Calculated properties

With EAM (force field), we obtain for CoNi in Pm-3m a volume of 11.1 Å³/atom. With DFT-LDA, we obtain for MgSiN2 in R3m ((0001) biaxial strain, ε = +3%) (remark: without LO-TO splitting) a highest zone-center phonon frequency of 1029 cm-1. Measurements on unstrained MgSiN2 (wurtzite-derived orthorhombic, Pna21) find a highest zone-centre phonon of 1026 cm⁻¹ (powder, Raman). With PBE+D3(BJ), we obtain for Ca3AsSb in Pm-3m (+2.4% axial strain in the [110] direction) a computed band gap of 0.38 eV. Calculations on ordered Sc0.5In0.5N in C2/m (+0.8% axial strain in the [001] direction) with GGA-PBE (remark: doubtful: the differences between the cells may be largely numerical noise or rounding) yield a mean electron effective mass of 0.16 m_e. Calculations on ordered SrZr0.5Ti0.5O3 in Pmm2 with r²SCAN yield a computed band gap of 2.97 eV. Calculations on ordered Mg0.5Zn0.5O in P3m1 (+3% [11-20] uniaxial strain, lateral dimensions fixed) with PBE0 yield a computed smallest direct gap of 4.084 eV. In experiments on Mg0.5Zn0.5O (alloy, P63mc), the band gap is 4.5 eV (film). Calculations on ZnF2 in P6_222 with PBE0@PBE yield a computed band gap of 7.50 eV. In experiments on ZnF2 (P42/mnm), the band gap is 7.0 eV. With DFT-LDA, we obtain for CuAu-ordered AgInSe2 ((110) biaxial strain, ε = +3%) a volume of 26.7 Å³/atom. In experiments on unstrained AgInSe2 (I-42d), the volume is 27.27 Å³/atom (diffraction). Calculations on ordered In0.5Ga0.25Al0.25As in P-4m2 with r²SCAN (remark: without LO-TO splitting) yield a highest zone-center phonon frequency of 361 cm-1. With PET-OMat-S (machine-learned potential), we obtain for HfCoSi in F-43m a longitudinal speed of sound in a polycrystal of 4.905 km/s, a transverse speed of sound in a polycrystal of 2.491 km/s and an elastic Debye temperature of 329.1 K. Calculations on MgZnTe2 in P3m1 (+2% biaxial strain in the (0001) plane) with PBE+D3(BJ) yield a computed band gap of 1.20 eV. With PET-OMat-S (machine-learned potential), we obtain for TiSi in Cmmm ((010) biaxial strain, ε = +3%) (remark: without LO-TO splitting) a highest zone-center phonon frequency of 338 cm-1. Calculations on ordered Hf0.5Zr0.25Ti0.25S2 in P2/m with GW (G₀W₀@PBE) yield a computed smallest direct gap of 1.438 eV. With MACE-MPA-0 (machine-learned potential), we obtain for TiNbVN3 in C2/m a formation energy of -1.23 eV/atom. Calculations on TiW2NbSi4 in Pmm2 with r²SCAN yield a density of states within about 0.2 eV of the Fermi level of 0.411 states/eV per atom. With CHGNet 0.3.0 (machine-learned potential), we obtain for ZnAg3 in Pm-3m a bulk modulus of 90 GPa. With optB88-vdW, we obtain for ZnSnN2 in R3m a formation energy of 0.08 eV/atom. Calculations on ordered GaTe0.25Se0.5S0.25 in P3m1 (+1% axial strain in the [11-20] direction) with PBE0@PBE yield a computed smallest direct gap of 1.627 eV. Calculations on tetragonal PbTiO3 in P4mm (-1.2% biaxial strain in the (100) plane) with GGA-PBE yield a static dielectric constant of 35.0. Experimentally, unstrained PbTiO3 (tetragonal perovskite, P4mm) has a static permittivity of 200 (298 K). With DFT-LDA, we obtain for CdI2-type CoBr2 (AFM, alternating (10-11) planes) (remark: doubtful) an energy relative to the ferromagnetic start of -106.8 meV per Co atom. With GGA-PBEsol, we obtain for LiScO2 in P-6m2 (remark: doubtful) a mean electron effective mass of 0.87 m_e. With SevenNet-0 (machine-learned potential), we obtain for HfSnSiGeO8 in I-4m2 a volume of 11.5 Å³/atom. With GGA-PBE, we obtain for ordered Ta0.5Nb0.5Mo in P2/m (+3.6% [100] uniaxial strain, lateral dimensions fixed) a density of states within about 0.2 eV of the Fermi level of 0.673 states/eV per atom and a mean Fermi velocity of 5.999 10⁵ m/s. With GGA-PBEsol, we obtain for ordered InTe0.5Se0.25S0.25 in Fmm2 ((010) biaxial strain, ε = -1%) an energy relative to the unstrained cell of 1.570 meV/atom and a mean in-plane stress, positive in tension of -0.704 GPa.